Within N12, Zn3P2O8 (P-1) (-0.75% uniaxial strain along [010]) is found to have an electron effective mass of 0.46 m_0.

Within HSE06, Ti5Ta (P-62m) is found to have a minimum optical phonon frequency ω$_{min}$ at the Γ point (imaginary modes negative) of 80.06 cm⁻¹.

Within r2SCAN, calcium cadmium molybdenum oxide (CaCdMo$_2$O$_8$) (I-4, No. 82) (on the lattice of SrCaMo2O8) is found to have an electron effective mass of 1.12 m_0.

BaSrSbI (R3m, No. 160) was studied in rev-vdW-DF2, where its ΔH$_f$ equals -1.54 eV per atom.

Within r2SCAN, USbBi (P4/nmm, No. 129) (+2.4% biaxial strain in the (001) plane) is found to have a volume per atom of 30.3 Å³/atom.

Within BLYP, Zr$_3$In intermetallic (P6$_3$/mmc, No. 194) is found to have a D(E) averaged from about 0.2 eV below to about 0.2 eV above E$_F$ of 0.999 states/eV per atom.

platinum nickel sulfide (Pt$_3$NiS$_8$) (R-3m, No. 166) was studied in PBEsol+DMFT, where its maximum long-time d-shell magnetic moment in the paramagnetic phase equals 0.033 μB and its maximum instantaneous local moment of a d shell equals 1.110 μB.

Within HSE06, AgIn$_3$Sb$_2$Te$_2$ (P-4m2, No. 115) is found to have a theoretical electronic band gap of 0.50 eV.

Mg$_4$Pt$_2$GaSn intermetallic (P-6m2, No. 187) was studied in MACE-MPA-0 (machine-learned potential) (remark: without LO-TO splitting), where its highest-frequency Γ mode without LO–TO splitting equals 307 cm⁻¹.

Ba3W2N6 (I4/mmm) was studied in TPSS, where its D(E) averaged from about 0.4 eV below to about 0.4 eV above E$_F$ equals 0.141 states/eV per atom.

ZrTaV$_4$ intermetallic (I2$_1$2$_1$2$_1$, No. 24) was studied in PET-OMAD-S (machine-learned potential), where its G$_H$ equals 22.97 GPa, its VRH-averaged elastic modulus E equals 65.55 GPa, its highest phonon frequency at q = 0 for the cell used in the calculation equals 332.9 cm⁻¹, its ΔE relative to the Pmma configuration equals -0.479 meV atom⁻¹, its isotropic Poisson ratio (VRH) equals 0.427 and its v$_L$ (polycrystal) equals 4.561 km s⁻¹.

Within PBEsol, Cu2NBr (P-6m2) is found to have a D(E) averaged from about 0.4 eV below to about 0.4 eV above E$_F$ of 0.364 states/eV per atom.

Within HSE06+BSE, MgTe (P42/mnm) (+0.5% uniaxial strain along [100]) is found to have a median optical transition energy E$_{med}$ of 4.386 eV.

C$_{17}$H$_{15}$NO$_4$ (P1, No. 1) (+2% biaxial strain in the (001) plane, other dimensions held) was studied in r2SCAN+D3(BJ), where its electron effective mass equals 4.16 m_0.

delta-Al3Ni2 (P-3m1) was studied in PBEsol, where its volume per atom equals 13.5 Å³/atom.

Within PET-OMat-S (machine-learned potential), TaMoCo$_5$Pt intermetallic (Amm2, No. 38) is found to have a volume per atom of 12.5 Å³/atom.

C$_5$H$_4$O$_3$ (P2$_1$/c, No. 14) (at 6 GPa) was studied in r2SCAN+D3(BJ), where its orientationally averaged effective hole mass (harmonic average) equals 2.996 m_0.

Ag$_4$In$_4$Se$_5$S$_3$ (P1, No. 1) (+1% biaxial strain in the (001) plane) was studied in HSE06, where its volume per atom equals 27.2 Å³/atom.

Within PBEsol, SbGaO2Se (P4mm) (+1.5% biaxial strain in the (001) plane) is found to have a volume per atom of 16.6 Å³/atom.

Within r2SCAN0, Cu2CdSnTe4 (I-42m) (+3% uniaxial strain along [100]) is found to have a theoretical direct gap E$_g$,dir of 1.345 eV.

UNi$_4$Zn intermetallic (F-43m, No. 216) (+2.4% biaxial strain in the (001) plane, other dimensions held) was studied in LDA+SOC, where its D(E) averaged from about 0.2 eV below to about 0.2 eV above E$_F$ equals 1.327 states/eV per atom, its total energy per atom referenced to zero strain equals 19.46 meV atom⁻¹ and its average in-plane stress (tensile positive) equals 9.499 GPa.

CsTlMnCl$_4$Br$_2$ (I-4m2, No. 119) was studied in PBEsol, where its electron effective mass equals 0.71 m_0.

Within PBEsol, PbB$_2$ZrO$_6$ (R-3, No. 148) (remark: without LO-TO splitting) is found to have a highest-frequency Γ mode without LO–TO splitting of 1222 cm⁻¹.

Within TM, Nb2RuIrO8 (Imm2) is found to have a ΔH$_f$ of -1.88 eV per atom.

HfVSeTe$_3$ (Pm, No. 6) (on the lattice of HfNbSeTe3) was studied in EV93, where its magnetic moment equals 0.22 μ_B/atom.

FeRuZn6 (Cmcm) was studied in PBEsol, where its D(E) averaged from about 0.4 eV below to about 0.4 eV above E$_F$ equals 0.360 states/eV per atom and its highest spin magnetic moment among all atomic sites equals 2.060 μB.

Na2AgCl (Cmcm) was studied in PBEsol, where its minimum optical phonon frequency ω$_{min}$ at the Γ point (imaginary modes negative) equals 37.28 cm⁻¹.

Within PBEsol, scandium indium nitride (ScInN$_2$) (P3m1, No. 156) (-3.6% uniaxial strain along [0001]) is found to have a volume per atom of 14.3 Å³/atom.

NbTa intermetallic (Cmmm, No. 65) was studied in PBEsol, where its ΔH$_f$ equals 0.00 eV per atom.

Within MS-PBEl, Ni (Pm-3n) is found to have a volume per atom of 10.8 Å³/atom. In the lab, Ni (Fm-3m) shows a volume of 10.94 Å³/atom (diffraction).

Mo$_3$Rh$_2$Cu$_3$ intermetallic (R32, No. 155) was studied in PBEsol, where its D(E) averaged from about 0.2 eV below to about 0.2 eV above E$_F$ equals 0.765 states/eV per atom, its G$_H$ equals 82.19 GPa, its VRH-averaged elastic modulus E equals 219.9 GPa, its elastic stiffness constant C$_{11}$ equals 349.7 GPa, its elastic stiffness constant C$_{12}$ equals 154.7 GPa and its elastic stiffness constant C$_{13}$ equals 173.4 GPa.

Within PET-OMAD-S (machine-learned potential), Pd$_5$AuAgIn$_5$ intermetallic (Cm, No. 8) (+0.5% biaxial strain in the (100) plane) is found to have a volume per atom of 20.1 Å³/atom.